Calculated properties

crystal, symmetry, system, experimental value, functional, result
Cu3 Lu2 O7, "Pnnm, orthorhombic", -, -, r2SCAN, mean atomic volume 11.6 Å³ per atom
SrGa2Si2O8, P21/c, -, -, HSE06, calculated direct gap Eg^dir 5.97 eV
C(121) slab, "Immm, orthorhombic", -, "C (graphite, P63/mmc): mean surface energy 0.11 J/m² (powder)", r2SCAN+rVV10, surface energy 0.11 J/m^2
Li2SrGeS4, I-42m, -, "band gap 3.75 eV (powder, optical absorption edge)", HSE06, calculated direct gap Eg^dir 3.24 eV; calculated electronic band gap Eg with SOC included 3.24 eV
stannite Ag2CdGeSe4, -, -, -, PBEsol, mean atomic volume 25.7 Å³ per atom
B1 In1 Zr1, "P-3m1, trigonal", -, -, r2SCAN+rVV10, mean atomic volume 16.7 Å³ per atom
Ag1 Ca1 Mo2 O8, "C2, monoclinic", -, -, r2SCAN+U, mean atomic volume 12.9 Å³ per atom
C2 V3, "R-3c, rhombohedral", -, -, r2SCAN, mean atomic volume 10.2 Å³ per atom
MnSiAs2O6, P-1, compare: mixture, -, RPBE, GGA-RPBE energy gap 2.57 eV
Sn1 Sr1 Te2, "Pmn21, orthorhombic", -, -, HSE06, calculated direct gap Eg^dir 1.18 eV; calculated electronic band gap Eg with SOC included 1.10 eV
Hg2 In1 Li1 Te4(102) slab, "I-42m, tetragonal", -, -, r2SCAN+rVV10, surface energy 0.35 J/m^2
Ba5Ru8O24(O2)2, C2/m, -, -, r2SCAN, incompressibility 88 GPa